When Ta₂CS (Amm2) is calculated with DFT (PBEsol) (remark: doubtful: the average over energy may be far from the value at the Fermi level itself, and can even change the other way), the density of states within about 0.4 eV of the Fermi level is 0.340 states/eV per atom.

When Tl4MnO4 (P-1) is calculated with PBE+U, the largest spin moment on one atom is 4.490 μB.

When ordered Mg₀.₅Zn₀.₅O (Cm) (+1.5% uniaxial strain along [001]) is calculated with DFT (PBE), the lattice constant a is 10.50 Å, the lattice constant b is 6.549 Å, the lattice constant c is 7.841 Å, the density is 4.102 g/cm³, the mean distance to the nearest neighbour is 1.992 Å and the shortest distance from Zn to its first shell of neighbours is 2.001 Å.

When Co3Pt2Si10 (I4/mmm) is calculated with DFT (PBEsol), the volume is 14 Å³/atom.

We ran GFN1-xTB (tight binding) on the niobium tungsten molybdenum selenide NbW₂MoSe₈ (P3m1) (-1.2% biaxial strain in the (0001) plane) and found that its density of states within about 0.4 eV of the Fermi level is 0.306 states/eV per atom, its energy relative to the unstrained cell is 2.826 meV/atom and its mean in-plane stress, positive in tension is -2.055 GPa.

When ordered Cd₀.₅Zn₀.₅Te (P3m1) is calculated with DFT (LDA), the mean electron effective mass is 0.07 m_e.

When the Mn-Co-Ni compound MnCoNi₂ (Pmmm) (+0.5% uniaxial strain along [100]) is calculated with DFT (PBEsol), the lattice constant a is 2.474 Å, the lattice constant b is 3.495 Å, the lattice constant c is 4.943 Å, the density is 8.984 g/cm³, the mean distance to the nearest neighbour is 2.442 Å and the shortest distance from Co to its first shell of neighbours is 2.459 Å.

We ran DFT (PBEsol) on LaScTa2O8 (Cm) (+2% biaxial strain in the (001) plane) and found that its energy relative to the unstrained cell is 7.443 meV/atom and its mean in-plane stress, positive in tension is 4.582 GPa.

We ran GW (G0W0 from PBE) on BSb (F4̄3m) and found that its calculated band gap is 1.2 eV.

We ran PBE+D3(BJ) on P-AuBr (-2% uniaxial strain along [100]) and found that its volume is 27 Å³/atom. As measured, unstrained AuBr (P42/ncm) has a volume of 28.02 Å³/atom (diffraction).

We ran MS2 on a nanosheet of chromium chloride CrCl₃ (+1.5% biaxial strain in its plane) and found that its net magnetic moment is 0.8 μB/atom.

We ran PBE+D3 on the cesium calcium zinc bromide Cs₂CaZnBr₆ (Fm3̄m) (remark: doubtful) and found that its hole mass (harmonic mean over directions) is 1.235 m_e.